## Ag6InSn [P4/mmm], +1.5% biaxial strain in the (001) plane
PET-OMat-S (machine-learned potential) results
V/N: 19 Å³/atom

## cubic perovskite SrTiO3, -2.4% uniaxial strain along [111]
rigid-ion Morse (force field) results
strain energy: 6.754 meV/atom
σ (uniaxial, tension positive): -7.495 GPa

## rhombohedral ordered Ba0.5Sr0.5O [R-3m, #166], -4.5% biaxial strain in the (0001) plane, other dimensions held
WC results
hole conductivity effective mass (directional harmonic mean): 1.093 m_0
strain energy: 54.50 meV/atom
average in-plane stress (tensile positive): -11.47 GPa

## tetragonal ordered ZnS0.5Se0.5 [P4/mmm, #123]
GGA-PBEsol results
second-order elastic constant C33: 144.4 GPa
second-order elastic constant C44: 46.21 GPa

## tetragonal YBa2NbO6 [P4/mmm, #123]
SevenNet-l3i5 (machine-learned potential) results
V/N: 16 Å³/atom
measured: YBa2NbO6 (Fm-3m): volume 14.99 Å³/atom (diffraction)

## orthorhombic Nb3W2Mo2 [Fmm2, #42], +2.25% biaxial strain in the (001) plane, other dimensions held
r²SCAN results
calculated band-gap energy: 0.0 eV

## AgInAsCl [P3m1], -2% biaxial strain in the (0001) plane
BLYP results
strain energy: 5.450 meV/atom
average in-plane stress (tensile positive): -1.347 GPa

## trigonal Cu2InAlO4 [P-3m1, #164]
r2SCAN+rVV10 results
V/N: 12 Å³/atom

## rhombohedral SbB4As5 [R3m, #160]
SevenNet-l3i5 (machine-learned potential) results
G_Hill: 28.41 GPa
E_Hill: 77.17 GPa
second-order elastic constant C11: 150.7 GPa
second-order elastic constant C12: 61.62 GPa
second-order elastic constant C13: 65.76 GPa
second-order elastic constant C33: 129.5 GPa

## monoclinic ordered Hf0.5Zr0.5O2 [Pc, #7], +1.5% biaxial strain in the (001) plane
GGA-PBE results
remark: doubtful
hole conductivity effective mass (directional harmonic mean): 2.342 m_0

## Hf2ZrMoN4 [P-6m2], P-6m2 order with 14% unlike pairs
TPSS results
remark: doubtful: it includes the strain energy of another functional's geometry
ΔHf: -1.2 eV atom⁻¹

## 2H-PbI2, -2.4% biaxial strain in the (0001) plane
SevenNet-l3i5+D3(BJ) (machine-learned potential) results
V/N: 41 Å³/atom
measured: unstrained PbI2 (P-3m1): volume 41.79 Å³/atom (diffraction)

## Sb6STe8, free-standing 2D crystal, +0.8% biaxial strain in its plane
HSE03 results
calculated band-gap energy: 0.8 eV

## Au3Ag2Sn [C2/m]
LDA results
DOS near EF (about ±0.2 eV): 0.226 states/eV per atom

## tetragonal Pb2ZrTiO6 [P4/mmm, #123], at 5 GPa
GGA-PBE results
change in cell volume: -2.832 %

## YSb3Te6, free-standing 2D crystal, on the lattice of BiSb3Te6
HSE results
calculated minimum direct band gap: 1.530 eV

## tetragonal BiTlCo2O6 [P4mm, #99]
r²SCAN results
magnetic moment per atom: 0.0 μB per atom

## tetragonal TaO2Cl [P4/mmm, #123]
GGA-PBEsol results
V/N: 18 Å³/atom

## TiMoRu2 [P4/mmm]
LDA results
DOS near EF (about ±0.2 eV): 0.783 states/eV per atom
average vF: 4.222 10⁵ m/s

## Hf2ZrGe3N8 [P1]
MACE-MPA-0 (machine-learned potential) results
ΔHf: -0.7 eV atom⁻¹

## TiSSe, sheet, on the lattice of HfSSe
GGA-PBEsol results
CBM depth below vacuum: 5.5 eV

## cubic SrF2 [Fm-3m, #225], +1% biaxial strain in the (110) plane
r²SCAN results
V/N: 16 Å³/atom
measured: unstrained SrF2 (Fm-3m): volume 16.26 Å³/atom (diffraction)

## monoclinic Zn2GaAl3O8 [Cm, #8], +0.75% biaxial strain in the (001) plane
GGA-PBE results
longest center-to-vertex distance in the Al coordination polyhedron: 2.050 Å
(001) out-of-plane strain: -0.809 %

## 4H-ZnS
PW91 results
V/N: 21 Å³/atom
measured: volume 19.81 Å³/atom (4-layer polytype, diffraction)

## trigonal ordered Mg0.5Zn0.5O [P3m1, #156], P3m1 order with 33% unlike pairs
WC results
calculated band-gap energy: 1.6 eV
measured: Mg0.5Zn0.5O (alloy, P63mc): band gap 4.5 eV (film)

## Ni2Ge [P63/mmc], at 20 GPa
rVV10 results
DOS near EF (about ±0.2 eV): 0.546 states/eV per atom

## rhombohedral AgFeMn2O6 [R3, #146]
HSE results
maximum local spin moment: 3.895 Bohr magnetons

## trigonal Co2OS [P3m1, #156]
GGA-PBEsol results
calculated band-gap energy: 0.0 eV

## trigonal GaAl2P3 [P3m1, #156]
GW (G0W0 from PBE) results
calculated minimum direct band gap: 2.902 eV

## HfTiNbN3 [P3m1], -2.4% biaxial strain in the (0001) plane
GGA-PBEsol results
V/N: 10 Å³/atom

## Sb, free-standing 2D crystal, +2% biaxial strain in its plane
MACE-MPA-0 (machine-learned potential) results
strain energy: 6.477 meV/atom
average in-plane stress (tensile positive): 0.909 N/m

## tetragonal NaTaSO2 [P4/mmm, #123], +1% biaxial strain in the (110) plane
r²SCAN results
conduction-band effective mass: 0.32 m_0